Simulation summary

Within r2SCAN+rVV10, Li3BiZn2O6 [P3112] is found to have a shear modulus μ of 59 GPa and a Young modulus of 151 GPa.
Within r2SCAN, MgZr8Al2Pb3SnN4 [Pm] is found to have a shear modulus μ of 51 GPa and a Young modulus of 132 GPa.
Within r2SCAN, Hf9ZrInGa3C6Sb [P3m1] is found to have a shear modulus μ of 97 GPa and a Young modulus of 237 GPa.
Within r2SCAN, Ti2AlC MAX phase [P63/mmc] is found to have a shear modulus μ of 123 GPa and a Young modulus of 289 GPa. When it is measured, the shear modulus is 119 GPa (polycrystal, resonant ultrasound spectroscopy) and the Young's modulus is 277 GPa (polycrystal, ultrasonic speeds of sound).